Simulation summary

compound  space group  case  measured  functional  remark  result
chalcopyrite AgAlS2  -  -  band gap 3.13 eV (single crystal, room-temperature gap)  vdW-DF3-opt2  -  calculated minimum direct band gap 1.85 eV
spherocobaltite (CoCO3)  -  -  -  HSE06+D3  D3 may have made this false  spin contribution to the Co magnetic moment 2.65 Bohr magnetons
K3GdF6  P21/c  -  -  r2SCAN+rVV10  the highest of several in any direction; with HSE06's ε∞  ω_LO(q → 0) 448 cm^-1
BiPS4  Ibca  on the r2SCAN+rVV10 structure  -  CAM-B3LYP  -  calculated bandgap 4.87 eV
P-phase NaNbO3  Pbcm  on the r2SCAN structure  smallest direct gap 4.45 eV (295 K, spectroscopic ellipsometry)  G0W0@r2SCAN, plus r2SCAN's shift by spin-orbit coupling  -  calculated minimum direct band gap 4.17 eV
Fe2MnGa  #225  -  -  vdW-DF-cx  in its own antiferromagnetic order  total magnetic moment per atom 0.00 μB per atom
Cs2Sb  Pnma  -  -  r2SCAN0  -  enthalpy of formation -0.62 eV per atom
Tl2Te3  Cc  -  Tl2Te3 (C2/c): formation enthalpy -90.2 kJ/mol (at 298 K, by electromotive force measurements)  OFR2  -  enthalpy of formation -0.17 eV per atom